With PBEsol, we obtain for ordered Cd0.4Zn0.6Se0.2Te0.8 [No. 160] (under 2 GPa) an atomic volume of 28 Å³/atom.
With PET-MAD-S 1.6 (machine-learned potential), we obtain for Ti4CN [No. 119] ((001)-plane biaxial strain: -1%) an atomic volume of 13 Å³/atom.
Calculations on Ga2PN [No. 46] (ordered, space group Ima2) with PBEsol yield an atomic volume of 15 Å³/atom.
Calculations on ordered Hg0.5Zn0.5S [No. 160] ((0001)-plane biaxial strain: +1%) with PBE yield an atomic volume of 24 Å³/atom.
With r²SCAN+D3(BJ), we obtain for ordered Hf0.5Zr0.25Ti0.25Se2 [No. 164] ((0001)-plane biaxial strain: +1.2%) an atomic volume of 25 Å³/atom.
With PBEsol, we obtain for ordered Hf1.5Ti1.5C2 [No. 156] (under 4 GPa) an atomic volume of 13 Å³/atom.
With vdW-DF, we obtain for fergusonite YNbO4 [C2/c] (+0.75% uniaxial strain along [001]) (remark: doubtful: this method may have relaxed the cell to another structure than the given one) an atomic volume of 13 Å³/atom. Experiment gives unstrained YNbO4 (C2/c) a volume of 12.36 Å³/atom (diffraction).
With PET-MAD-S 1.6 (machine-learned potential), we obtain for AgCu2Al [No. 44] an atomic volume of 14 Å³/atom.
Calculations on PbFeO2 [No. 123] with PBE yield an atomic volume of 14 Å³/atom.
With PBE+D3(BJ), we obtain for gray selenium (Se) (+1.6% strain applied along the [11-20] axis) an atomic volume of 24 Å³/atom. Experiment gives unstrained Se (P3221) a volume of 27.10 Å³/atom (diffraction).
With PBEsol, we obtain for Ti5Mo2C3N4 [No. 44] an atomic volume of 10 Å³/atom.
With PBE+D3, we obtain for ordered Mg0.5Zn0.5O [No. 123] (-1.5% strain applied along the [100] axis) an atomic volume of 10 Å³/atom.